DFT results

Formula  Symmetry  System  Functional  Remark  Result  experimental value
rock-salt AgCl  Fm-3m  -  r2SCAN  -  K_0 51 GPa  bulk modulus 44.5 GPa (single crystal, 260 K, from single-crystal elastic constants)
LiO2Ta  R3m  -  HSE06  -  average volume per atom 9.6 Å3/atom  -
HfTe2Ti5  P-4m2  -  r²SCAN+rVV10  -  calculated band-gap energy 0.00 eV  -
BeO3Th  Pm-3m  (221) slab  r2SCAN  -  surface energy per unit area 0.79 J/m^2  -
B4Rh2Ru2Sr  P-4  (100) slab  r2SCAN  -  surface energy per unit area 1.91 J/m^2  -
W2SeS3  P63/mmc  -  HSE06  -  calculated band-gap energy 1.53 eV  -
O4Zr3  Pmm2  -  r2SCAN  -  mass per unit volume 6.64 g/cm³; cohesive energy 7.25 eV per atom; D(E_F) 0.061 per eV per atom  -
Ge3O8Ti  Pmmm  -  HSE06  -  heat of formation -2.06 eV per atom  -
Ag3F10NO  P1  -  BSE on r²SCAN  -  oxygen K-edge XANES linear dichroic signal 14.44 Mb; redshift of the first oxygen K-edge peak from the conduction band onset by the Bethe-Salpeter equation 4.8 eV  -
AlN2SiTi4  Amm2  -  r2SCAN  -  K_0 175 GPa  -
Cu6NbTaTe8  F-43m  temperature: 900, bands: hse06, carriers: electrons, doping: 19  strained cells' levels (r²SCAN, without spin-orbit coupling)  -  electron DP constant 1.8 eV  -
CaGe3Se4  Pm  -  B3LYP  -  calculated minimum vertical gap between the valence and conduction bands 1.87 eV; mass per unit volume 4.45 g/cm³  -
Nb2Si2P5  R3m  -  r²SCAN+D4  the magnetic order is undecided  magnetic moment per atom 0.05 μB per atom  -
Al2Bi3InMg6Te6  P31m  -  G0W0 with spin-orbit coupling  -  calculated band-gap energy 0.62 eV  -
Al4FeMnN6  R3m  -  PBEsol  -  heat of formation -1.01 eV per atom  -
As2InSn2  R-3m  -  vdW-DF3-opt2  -  heat of formation -0.11 eV per atom  -
B12Ta5Tm  R-3m  -  r2SCAN  -  Allen-Dynes logarithmic average frequency ω_ln calculated with the r2SCAN functional 25.7 meV; intrinsic London penetration depth calculated with r²SCAN 37 nm; r2SCAN superconducting coherence length in the clean limit 155 nm; spread of SC gap Δ(k) over the FS, r2SCAN 38 %; electron–phonon coupling constant times mean square phonon energy in r2SCAN 1279 meV²  -
ScHf3C4  Pm-3m  -  r²SCAN with the coupling to phonons  -  r2SCAN Sommerfeld coefficient 6.19 mJ/(mol K²)  -
CaMnS4Si  Pmn2_1  -  r2SCAN  -  mass per unit volume 2.35 g/cm³; cohesive energy 4.37 eV per atom  -
BaHgCdSb2  Pnma  temperature: 300  r²SCAN+rVV10  -  lattice contribution to the c-axis thermal conductivity at 300 K from Boltzmann transport theory at the r2SCAN level 0.52 W m-1 K-1  -
Lu3NbOs4  P4/mmm  spin-orbit: if heavy  Eliashberg theory (on r²SCAN's linear response, with PBEsol's spin-orbit correction)  -  T_c (iso. Eliashberg, r2SCAN, incl. any SOC correction) 0.0 K; T_c (anisotropic Eliashberg, r2SCAN, any SOC correction included) 0.6 K; λ_ep (r2SCAN, with any SOC correction) 0.34; logarithmic average phonon frequency ω_log in r2SCAN, including any spin-orbit correction 13.4 meV; Sommerfeld constant from r2SCAN with any spin-orbit coupling correction included 14.32 mJ/(mol K²); λ × mean-squared phonon energy 73 meV²  -
CaTiO3  Pca21  -  r2SCAN  -  average volume per atom 11.3 Å3/atom  CaTiO3 (Pnma): volume 11.17 Å³/atom (298 K, diffraction)
AsGaSi  P4_12_12  -  r²SCANh  -  average volume per atom 22.5 Å3/atom  -
Ag2In2STe3  C2  -  r²SCAN+rVV10  -  magnetic moment per atom 0.00 μB per atom  -